When NdVO4 (neodymium vanadate) (space group I41/amd) is calculated with HSE06 (remark: 4f levels left out), the computed Eg^dir is 4.52 eV and the computed electronic band gap Eg with SOC included is 4.52 eV. When it is measured, the band gap is 3.72 eV (optical absorption) and the optical gap is 3.72 eV (at room temperature, by reflectance and optical absorption, on a single crystal).

We ran HSE06 on K3TlTe2O6 (space group P-3) and found that its computed Eg^dir is 4.08 eV.

We ran HSE06 on InCdSbTe (space group R3m) and found that its computed Eg^dir is 0.70 eV and its computed electronic band gap Eg with SOC included is 0.45 eV.

We ran HSE06 on CS14 (space group R-3m) and found that its computed Eg^dir is 3.50 eV.

We ran HSE06 on Y3Fe5O12 (YIG) (space group Ia-3d) and found that its computed Eg^dir is 3.33 eV. In the lab, it shows a band gap of 3.0 eV.

We ran HSE06 on PbTl2S2 (space group R-3m) and found that its computed Eg^dir is 0.63 eV and its computed electronic band gap Eg with SOC included is 0.26 eV.

When Mn2GeO4 (space group Pnma) is calculated with HSE06, the computed Eg^dir is 2.86 eV and the computed electronic band gap Eg with SOC included is 2.84 eV.

We ran HSE06 on CuMg2AlSe4 (space group Pmn21) and found that its computed Eg^dir is 2.79 eV and its computed electronic band gap Eg with SOC included is 2.73 eV.

When LiLaC2O6 (space group C2/c) is calculated with HSE06, the computed Eg^dir is 7.00 eV.

When Zn2BaO3 (space group Cmc21) is calculated with HSE06, the computed Eg^dir is 3.53 eV and the computed electronic band gap Eg with SOC included is 3.53 eV.

We ran HSE06 on CdC4N2H14Cl4 (space group P21/c) and found that its computed Eg^dir is 4.85 eV and its computed electronic band gap Eg with SOC included is 4.84 eV.

When Ge3P4 (space group P-43m) is calculated with HSE06, the computed Eg^dir is 0.81 eV.

We ran HSEsol on BiAlB2O6 (space group R-3) and found that its computed Eg^dir is 5.76 eV, its computed electronic band gap Eg with SOC included is 4.48 eV, its density ρ is 5.89 g/cc and its formation energy ΔEcp relative to the most competing phases is 30 meV/atom.

We ran HSE06 on ordered CdTe0.8S0.2 (space group R3m) and found that its computed Eg^dir is 1.11 eV and its computed electronic band gap Eg with SOC included is 0.81 eV.

When Gd2Mo4O15 (space group P-1) is calculated with HSE06, the computed Eg^dir is 3.84 eV.

When Li4Cr5Ti3O16 (space group Cm) is calculated with r²SCAN+U, the computed Eg^dir is 0.24 eV.

We ran HSE06 on Cu3TaTe4 (copper tantalum telluride) (space group P-43m) and found that its computed Eg^dir is 2.32 eV, its density ρ is 6.69 g/cc and its formation energy ΔEcp relative to the most competing phases is -100 meV/atom.

We ran HSE06 on double perovskite calcium magnesium tungstate and found that its computed Eg^dir is 4.96 eV and its computed electronic band gap Eg with SOC included is 4.80 eV.

When YNaTe4 (space group P4/nbm) is calculated with r²SCANh, the computed Eg^dir is 1.83 eV, the density ρ is 5.52 g/cc and the formation energy ΔEcp relative to the most competing phases is 33 meV/atom.

We ran HSE06 on Li5SbO5 (space group C2/m) and found that its computed Eg^dir is 5.36 eV and its computed electronic band gap Eg with SOC included is 5.00 eV.

When Bi2OSe2 (space group R-3m) is calculated with HSE06+D3, the computed Eg^dir is 0.40 eV, the computed electronic band gap Eg with SOC included is 0.14 eV, the density ρ is 8.62 g/cc and the formation energy ΔEcp relative to the most competing phases is 207 meV/atom.

We ran r2SCAN on CuSCN (copper(I) thiocyanate) (space group P63mc) and found that its computed Eg^dir is 2.66 eV. Experiment gives CuSCN (rhombohedral beta-CuSCN, R3m) a smallest direct gap of 3.84 eV (film, UV-vis absorption).

We ran HSE06 on alpha-germanium selenide (space group Pnma) and found that its computed Eg^dir is 1.38 eV. Experiment gives it a smallest direct gap of 1.21 eV (orthorhombic layered, 300 K, photoreflectance).

When CuPrSrSe3 (space group Pnma) is calculated with HSE06 (remark: 4f levels left out), the computed Eg^dir is 1.79 eV and the computed electronic band gap Eg with SOC included is 1.73 eV.

We ran HSE06 on hexagonal lanthanum oxide (space group P-3m1) and found that its computed Eg^dir is 5.42 eV and its computed electronic band gap Eg with SOC included is 5.27 eV. In experiments on La2O3 (P-3m1), the band gap is 5.4 eV. In experiments on La2O3 (C-form, Ia-3), the optical gap is 5.6 eV (film, onset of strong absorption, UV absorption edge).

When Li3SbS4 (lithium thioantimonate) (space group Pmn21) is calculated with HSE06, the computed Eg^dir is 3.48 eV, the computed electronic band gap Eg with SOC included is 3.40 eV, the density ρ is 2.56 g/cc and the formation energy ΔEcp relative to the most competing phases is -34 meV/atom.

When ZrMgN2 (space group P63/mmc) is calculated with HSE06, the computed Eg^dir is 2.08 eV and the computed electronic band gap Eg with SOC included is 1.10 eV.

We ran HSE06 on LuRbSe2 (space group R-3m) and found that its computed Eg^dir is 3.61 eV and its computed electronic band gap Eg with SOC included is 2.59 eV.

We ran HSE06+D3 on ordered Mg0.2Hg0.4Cd0.4Te (space group I-4m2) and found that its computed Eg^dir is 1.16 eV, its computed electronic band gap Eg with SOC included is 0.87 eV, its density ρ is 6.44 g/cc and its formation energy ΔEcp relative to the most competing phases is 17 meV/atom.

When BiAgO2 (space group P21/m) is calculated with HSE06, the computed Eg^dir is 2.89 eV.

We ran HSE06 on CdAg2SiS4 (space group I-4) and found that its computed Eg^dir is 2.71 eV. Experimentally, CdAg2SiS4 (Pmn21) has a band gap of 2.56 eV (powder, diffuse reflectance).

We ran HSE06 on YBO3 (yttrium borate) (space group Pnma) and found that its computed Eg^dir is 6.72 eV.